Y3Zn8In (R3m) by r²SCAN => real permittivity ε′ at 633 nm -16, imaginary part of the dielectric function at 633 nm 23
NiAlIrO6 (P-31c) by r2SCAN+U => elastic constant C11 339 GPa, elastic constant C12 131 GPa, elastic constant C13 89.6 GPa, elastic constant C33 204 GPa, elastic constant C44 84.5 GPa, elastic constant C15 -10.9 GPa
Sc2Pt3Si5 (Cmc2_1, No. 36) by r²SCAN => average QTAIM charge of Sc 1.60 e, average QTAIM charge of Pt -2.03 e, average QTAIM charge of Si 0.58 e
LaSe2 (P21/c) by GW (G₀W₀@r2SCAN) => calculated E_gap 0.84 eV; vs expt.: LaSe2 (P21/c): band gap = 1.06 eV (film, optical transmission)
Sn2WF8 (C2/m, No. 12) by r2SCAN+U+rVV10 => E_hull 9 meV/atom, D_calc 5.26 g/cm^3
Ba2IrN (P4/mmm, No. 123) by r2SCAN+rVV10 => Drude plasma frequency 3.71 eV, root-mean-square Fermi velocity 4.59 ×10⁵ m/s, λ × ρ0 18.7 ×10⁻¹⁶ Ω m², smallest intraband plasma frequency 2.49 eV, max. plasma freq. 5.37 eV, resistivity–mean free path product along the best axis 10.4 ×10⁻¹⁶ Ω m²
Zr3Ni4Al2 (C2/m, No. 12) by r²SCAN => hyperbolic bandwidth 0.00 eV, average imaginary part of the interband relative permittivity (800–2500 nm) 44
C12H10ClFN2O2 (P-1, No. 2) by r2SCAN+rVV10 => bandgap pressure coefficient αP -32.8 meV/GPa, calculated band gap volume deformation potential 0.37 eV, calculated slope of the minimum direct gap vs. ln(V/V0) 0.82 eV, bulk modulus of elasticity 11.3 GPa